Computed values

Li2GeWO6 (R-3, No. 148), (11-20) slab, d_slab = 7.6 Å
functional: HSE06@PBE
electron affinity: 4.9 eV

2H-tungsten disulphide (P63/mmc, No. 194), nanosheet, layer count 4
functional: revTPSS
electron affinity: 4.1 eV
experiment: WS2 (R3m): electron affinity = 3.62 eV (film, 1 layer, inverse photoemission with UPS)